* germanium diphosphide (space group Pa-3): TM calculated band-gap energy 0.00 eV
* Sn6Ge5Si (space group P3m1), -2.4% biaxial strain in the (0001) plane: hybrid DFT (HSE06) calculated band-gap energy 0.00 eV
* Ti2Au2C (space group R-3m): DFT (r2SCAN) calculated band-gap energy 0.00 eV
* Nb3Pt3Ge2Si (space group P-62m): rVV10 calculated band-gap energy 0.00 eV
* MgCdSi2As4 (space group I-4): hybrid DFT (HSE06) calculated band-gap energy 1.95 eV
* CuFe2Se4 (space group C2/m): hybrid DFT (HSE06) (remark: doubtful: the cell isn't fully relaxed) calculated band-gap energy 0.00 eV
* CaLaZn (space group I4mm), +1.6% uniaxial strain along [100]: r2SCAN+rVV10 calculated band-gap energy 0.00 eV
* Co7Ag (space group P-6m2), +2.4% uniaxial strain along [11-20]: DFT (r2SCAN) calculated band-gap energy 0.00 eV
* MgZn3S2Se2 (space group R3m): hybrid DFT (HSE06) calculated band-gap energy 2.67 eV
* ordered Hg0.4Cd0.6Se (space group R3m), on the lattice of Hg2Zn3Se5: SCAN+rVV10 (remark: doubtful: the gap is so narrow that the bands may be crossed or inverted) calculated band-gap energy 0.08 eV
* Zn2GeSiN4 (space group I-4): TASK calculated band-gap energy 3.64 eV
* ferrous sulfide (space group P-6m2): PBEsol+DMFT (remark: not the ground state) calculated band-gap energy 0.00 eV; vs lab value: FeS (hexagonal troilite, P-62c): band gap = 0.04 eV
* Re2MoSe4Te2 (space group P3m1): optB88-vdW calculated band-gap energy 0.00 eV
* PdGa2F8 (space group C2/m), at 1 GPa: rev-vdW-DF2 calculated band-gap energy 0.34 eV
* Cs2CrF5 (space group P4/mmm): evGW0@r2SCAN calculated band-gap energy 6.94 eV
* C50H48N6Se2 (space group P-1): HSE06+D3(BJ) calculated band-gap energy 1.28 eV
* Hf4ZrSTe9 (space group Cm): DFT (LDA) calculated band-gap energy 0.00 eV
* BaAg2GeSSe3 (space group Cm): DFT (LDA) calculated band-gap energy 0.00 eV
* α-quartz silicon dioxide: HSE06@PBE calculated band-gap energy 7.80 eV; vs lab value: band gap = 9.0 eV (quartz, approximate)
* Mg4Nb2O9 (space group P6_3/m): GW (G0W0 from r2SCAN) calculated band-gap energy 6.27 eV
* HfNbMoS6 (space group R3): hybrid DFT (HSE06) (remark: not the ground state) calculated band-gap energy 0.00 eV
* Co3CuSe4S4 (space group C2/m), +1.5% shear strain between [010] and [100]: EV93 calculated band-gap energy 0.00 eV
* Ba2Ag4InSn3 (space group P-4m2): hybrid DFT (HSE06) calculated band-gap energy 0.00 eV
* Mg2LaBiO6 (space group R3): hybrid DFT (HSE06) calculated band-gap energy 3.16 eV
* NbReSe4 (space group Pm): DFT (r2SCAN) calculated band-gap energy 0.73 eV
* Ta2Nb7 (space group C2/m): DFT-PBEsol calculated band-gap energy 0.00 eV
* Pb3Si3N8 (space group P-6), -1.6% biaxial strain in the (0001) plane: GW (G0W0 from r2SCAN) calculated band-gap energy 1.30 eV
* Pt2CoPdNi4Si4 (space group Amm2): hybrid DFT (HSE06) calculated band-gap energy 0.00 eV
* Ti3WSe3Te5 (space group P3m1): DFT (LDA) calculated band-gap energy 0.00 eV
* ordered Sn0.1Ge0.1Si0.8 (space group Imm2), +1% uniaxial strain along [001]: DFT-PBEsol calculated band-gap energy 0.18 eV
* Al4SnGeTe2 (space group I-4): DFT-PBEsol calculated band-gap energy 0.87 eV
* TeSe2 (space group Pa-3): DFT (LDA) calculated band-gap energy 0.00 eV